DFT results

[r²SCAN+rVV10] Cr2IrSe5 [Cm]: ρ_calc = 7.33 g/cm^3, energy above the convex hull of competing phases = 61 meV/atom, crystal binding energy relative to isolated atoms = 4.19 eV per atom, density of states at the Fermi energy = 0.22 per eV per atom
[r2SCAN] CaMgSi [F-43m]: cell volume per atom = 25 Å3/atom; vs expt.: CaMgSi (Pnma): volume 22.68 Å³/atom (100 K, diffraction)
[r2SCAN] MnFeAl(10-12) surface [P6₃/mmc, No. 194]: surface energy σ = 1.9 J m⁻²
[r²SCAN+U] Al₂VO₄ [P4₁22, No. 91]: computed E_gap = 2.4 eV
[r²SCAN+U+rVV10] CrVF₇ [Cm, No. 8]: formation energy = -2.7 eV per atom
[r2SCAN] WMn3 [Cmcm]: cell volume per atom = 14 Å3/atom
[r²SCAN+rVV10] IrSbTe₄ [P-1, No. 2]: formation energy = -0.2 eV per atom
[r²SCAN+rVV10] antiperovskite Sr₃SnO: bulk modulus = 51 GPa
[r²SCAN+U] KSr₂Ni₂O₆ [I4/mmm, No. 139]: formation energy = -1.7 eV per atom
[r2SCAN] YRh₂Pt₄AuAl₄ [I4/mmm, No. 139]: magnetization M = 0.0 μB per atom
[GW (G₀W₀@r²SCAN)] BaS3O9 [C2]: computed E_gap = 7.1 eV
[r²SCAN+rVV10] Ta₃Bi [Pm-3n, No. 223]: cell volume per atom = 19 Å3/atom